Q: What does r2SCAN+rVV10 give for A15 IrTi₃?
A: The ΔHf is -0.61 eV per atom.

Task: estimate the vdW-DF2 result for orthorhombic PRbSe₆ (Pca2₁, no. 29).
Answer: unit-cell edge length a 12.550 angstrom, b-axis length 7.020 angstrom and lattice parameter c 11.837 angstrom
In experiments on it, a = 11.776, b = 6.858, c = 11.46 Å (293 K, diffraction, on the paper's own axes).

Q: What does vdW-DF2 give for orthorhombic cobalt monophosphide?
A: The compression modulus is 130 GPa.

Task: estimate the revTPSS result for cubic gallium monophosphide.
Answer: TO phonon frequency at Γ 348 cm-1
Experiment gives it a zone-centre TO phonon of 11 THz (given as lowest phonon mode).

Q: What does PBE give for tetragonal LaOCl (P4/nmm)?
A: The volume per atom is 19.9 Å^3/atom.
As measured, it has a volume of 19.46 Å³/atom (diffraction).

Task: estimate the HSE06 result for cubic Tl₂O₃ (dithallium trioxide) (Ia-3, no. 206).
Answer: theoretical Eg 0.29 eV
In experiments on it, the band gap is 1.4 eV (degenerate n-type).

Task: estimate the r2SCANh result for cotunnite-type strontium dihydride (Pnma, no. 62).
Answer: theoretical Eg 4.27 eV

Q: What does SCAN give for tetragonal B₃Cr₅ (I4/mcm, no. 140)?
A: The local spin moment on Cr is 0.25 Bohr magnetons.